Calculated properties

Hf3InP (Cmcm), +0.8% uniaxial strain along [010]
functional: PBEsol
mean atomic volume: 20.3 Å³/atom

AgCa$_{2}$LiCl$_{6}$ (No. 146), external pressure of 1.5 GPa
functional: N12
mean atomic volume: 23.1 Å³/atom

C15b Ni$_{4}$YMg, +1% strain applied along the [110] axis
functional: PET-OMat-S (machine-learned potential)
mean atomic volume: 14.3 Å³/atom

PbSnSr$_{8}$O$_{12}$ (No. 148), -2% strain applied along the [11$\bar{2}$0] axis
functional: PET-MAD-S 1.6+D3(BJ) (machine-learned potential)
mean atomic volume: 15.4 Å³/atom

NiTl$_{2}$Cl$_{5}$ (No. 107)
functional: LDA
mean atomic volume: 24.5 Å³/atom

HgZn3SSe3 (Cm), +2.4% biaxial strain in the (001) plane
functional: Stillinger-Weber (force field)
mean atomic volume: 23.9 Å³/atom

SnZrO$_{4}$ (No. 113)
functional: MACE-MPA-0+D3(BJ) (machine-learned potential)
mean atomic volume: 12.8 Å³/atom

GeI$_{3}$ (No. 148), external pressure of 4 GPa
functional: rev-vdW-DF2
mean atomic volume: 33.6 Å³/atom

GaIn$_{4}$As$_{3}$Sb$_{2}$ (No. 44)
functional: MACE-MPA-0 (machine-learned potential)
mean atomic volume: 24.7 Å³/atom

C$_{4}$H$_{4}$N$_{8}$O$_{2}$ (No. 14), external pressure of 1.5 GPa
functional: r2SCAN+D3(BJ)
mean atomic volume: 9.1 Å³/atom
lab value: C4H4N8O2 (P21/c) at ambient pressure: volume 10.03 Å³/atom (153 K, diffraction)

GeSi7C2 (Imm2)
functional: r2SCAN
mean atomic volume: 15.8 Å³/atom

Hf6GeAs2 (P3)
functional: r2SCAN
mean atomic volume: 19.1 Å³/atom

Fr$_{5}$BrClI$_{3}$ (No. 1), Cm-type order, 42% pairs of dissimilar atoms
functional: r2SCAN
mean atomic volume: 56.4 Å³/atom

AlCuAgSc (No. 216)
functional: LDA
mean atomic volume: 15.4 Å³/atom

ordered Ti$_{0.25}$Zr$_{0.75}$Rh (No. 47)
functional: r2SCAN
mean atomic volume: 17.0 Å³/atom

Pt$_{5}$Pd$_{3}$Cr$_{2}$ (No. 6), AFM, alternating (001) planes
functional: OFR2
mean atomic volume: 14.5 Å³/atom

Pb7SnSe8 (Fm-3m), +1% biaxial strain in the (001) plane
functional: PET-MAD-S 1.6 (machine-learned potential)
mean atomic volume: 29.8 Å³/atom

ilmenite cadmium metastannate (No. 148)
functional: SevenNet-0 (machine-learned potential)
mean atomic volume: 13.6 Å³/atom

alpha-Bi2SeO5 (Aem2), +1.5% biaxial strain in the (010) plane
functional: r2SCAN+D3(BJ)
mean atomic volume: 16.1 Å³/atom
lab value: unstrained Bi2SeO5 (Aem2): volume 15.91 Å³/atom (293 K, diffraction)

NpCo2 (R-3m)
functional: r2SCAN
remark: doubtful: the cells may be in different spin or electronic states, so their differences needn't come from the stated change
mean atomic volume: 14.5 Å³/atom
lab value: NpCo2 (Fd-3m): volume 14.56 Å³/atom (diffraction)

C$_{4}$H$_{6}$N$_{6}$S$_{3}$ (No. 15)
functional: HSE06+D3
mean atomic volume: 12.2 Å³/atom

KNaTl2Cl8 (I-4), -2% uniaxial strain along [100]
functional: MACE-MPA-0 (machine-learned potential)
mean atomic volume: 31.2 Å³/atom

SnVS4 (P-3m1)
functional: rVV10
mean atomic volume: 20.9 Å³/atom

CO2-III (Cmce), +0.75% biaxial strain in the (010) plane
functional: rVV10
mean atomic volume: 14.1 Å³/atom
lab value: unstrained CO2 (Pa-3): volume 14.82 Å³/atom (150 K, diffraction)